We ran HSE06 on Cs2InP (#38) and found that its calculated smallest direct gap is 0.740 eV.

We ran r²SCANh on B2Al4P5As (#156) ((0001) plane strained biaxially by -0.75%) and found that its calculated smallest direct gap is 1.612 eV, its energy relative to the unstrained cell is 1.408 meV/atom and its mean in-plane stress, positive in tension is -1.590 GPa.

When AgAlS2 (#156) ((11-20) plane strained biaxially by -2.4%, remaining dimensions unchanged) is calculated with PBEsol, the calculated smallest direct gap is 2.057 eV. When AgAlS2 (I-42d) is measured, the band gap is 3.19 eV (the energy of the direct band-edge exciton, at 300 K, by thermoreflectance spectroscopy, on a single crystal).

We ran HSE06 on CaZrN2 (#166) (under 4.5 GPa pressure) and found that its calculated smallest direct gap is 2.105 eV.